We ran r2SCAN on orthorhombic HfCrCo in Amm2 and found that its volume per atom is 14.6 Å^3/atom.
We ran r²SCAN+rVV10 on trigonal Bi2Mg4O9 in P-3c1 and found that its volume per atom is 11.4 Å^3/atom.
Experiment gives Ba2YGaTe5 (Cmc21) a volume of 34.73 Å³/atom (153 K, diffraction). When orthorhombic Ba2YGaTe5 in Cmc2_1 is calculated with r²SCAN+rVV10, the volume per atom is 35.5 Å^3/atom.
We ran r2SCAN on Ti3Mn2Hg in P4/mmm and found that its volume per atom is 16.1 Å^3/atom.
We ran r2SCAN on orthorhombic Ir3Al4 in Pnma (spin-paired calculation) and found that its volume per atom is 15.2 Å^3/atom.
When Cu2HfGa in P63/mmc is calculated with r²SCAN+rVV10, the volume per atom is 14.7 Å^3/atom.
When monoclinic Cu2SnSe2S in Cc is calculated with r2SCAN, the volume per atom is 22.1 Å^3/atom.
We ran r²SCAN+rVV10 on monoclinic TaSe4 in C2/c and found that its volume per atom is 24.0 Å^3/atom.